Calculated properties

## K₂Ag₂ThS₄ in C2/m
PBEsol results
remark: without LO-TO splitting
highest-frequency Γ mode without LO–TO splitting: 283 cm⁻¹

## ordered SnHg₂Se₂.₅Te₀.₅ in P3m1
PET-OMAD-S (machine-learned potential) results
remark: without LO-TO splitting
highest-frequency Γ mode without LO–TO splitting: 175 cm⁻¹

## Cd2HgTe3 in Imm2
r2SCAN results
remark: without LO-TO splitting
highest-frequency Γ mode without LO–TO splitting: 149 cm⁻¹

## TiNbVW in F4̄3m, at 6 GPa
PBEsol results
remark: without LO-TO splitting
highest-frequency Γ mode without LO–TO splitting: 255 cm⁻¹

## In₂AlP₂As in I4̄m2, -0.8% biaxial strain in the (001) plane
r2SCAN results
remark: without LO-TO splitting
highest-frequency Γ mode without LO–TO splitting: 406 cm⁻¹

## hexagonal MnCoGe in P6₃/mmc, +2.4% biaxial strain in the (10-10) plane, other dimensions held
PBEsol results
remark: without LO-TO splitting
highest-frequency Γ mode without LO–TO splitting: 281 cm⁻¹

## ZnV₂O₆ in Amm2, at 4 GPa
r2SCAN results
remark: without LO-TO splitting
highest-frequency Γ mode without LO–TO splitting: 1076 cm⁻¹
measured: ZnV2O6 (C2/m) at ambient pressure: highest zone-centre phonon 914 cm⁻¹ (powder, Raman)

## Co₄AlIn₂Ge in Pmmm, +3% biaxial strain in the (001) plane
PBEsol results
remark: without LO-TO splitting
highest-frequency Γ mode without LO–TO splitting: 282 cm⁻¹

## TiNi₅ in Cmmm
r2SCAN results
remark: without LO-TO splitting
highest-frequency Γ mode without LO–TO splitting: 281 cm⁻¹

## TiAgCu in I4mm
PBEsol results
remark: without LO-TO splitting
highest-frequency Γ mode without LO–TO splitting: 257 cm⁻¹

## MnRh₂Ga in Fm3̄m, +1.5% uniaxial strain along [001], other dimensions held
r2SCAN results
remark: without LO-TO splitting
highest-frequency Γ mode without LO–TO splitting: 238 cm⁻¹

## BaSrSc2Te6 in Cm
r2SCAN results
remark: without LO-TO splitting
highest-frequency Γ mode without LO–TO splitting: 216 cm⁻¹